PBE gives the (110) surface of L10 AuCu [P4/mmm] (8.2 Å film) a calculated band gap of 0.00 eV. PBE+D3(BJ) predicts that a 2D slab of ordered W0.5Mo0.5Se2 [Pmmn] (2 layers) has a calculated band gap of 1.15 eV. Experiment gives W0.5Mo0.5Se2 (monolayer, P63/mmc) an optical gap of 1.57 eV (monolayer, 300 K, photoluminescence). PBEsol predicts that ordered MgSe0.25Te0.75 [P-4m2] has a lattice parameter a of 4.498 angstrom and a c of 12.44 angstrom. PBEsol gives Mg3H2Cl4 [I4/mmm] a reciprocal of the direction-averaged inverse hole effective mass of 0.876 mₑ, a shear modulus (VRH average) of 15.02 GPa, a VRH Young's modulus of 37.86 GPa, an elastic constant C11 of 54.04 GPa and an elastic constant C12 of 19.94 GPa. RPBE predicts that the (11-20) surface of SrCdSnH2 [P3m1] (7.1 Å film) has a conduction band minimum below the vacuum level of 3.18 eV. PBE gives Tl2ScAlF8 [I4/mmm] (remark: doubtful: it includes the strain energy of another functional's geometry) a formation energy from the elements of -3.07 eV per atom. PBEsol predicts that a 2D slab of WMo2S6 [Cm] (2 layers) (remark: doubtful) has a conduction band minimum below the vacuum level of 4.13 eV. PBEsol+D3 predicts that a 2D slab of Sn3Se2S4 [P-1] (2 layers) has a valence band maximum below the vacuum level of 6.39 eV. LDA (VWN) gives a (001)-oriented surface of rock-salt indium(III) arsenide (17.3 Å film) a density of electronic states g(E) within roughly 0.2 eV on either side of the Fermi level of 0.617 states/eV per atom. bond-order (force field) gives hexagonal cadmium telluride a mean atomic volume of 34.1 Å3/atom. Measurements on CdTe (F-43m) find a volume of 34.01 Å³/atom (diffraction). PBEsol gives Sc3InAlGaN6 [Cm] an average electron effective mass of 0.47 mₑ. PBEsol gives a neutral Zr antisite on the W site (ZrW) in ZrWC2 [R-3m] (28-atom cell) a mean outward relaxation of the nearest neighbours around the defect of 0.058 angstrom and a maximum host-atom displacement of 0.062 angstrom.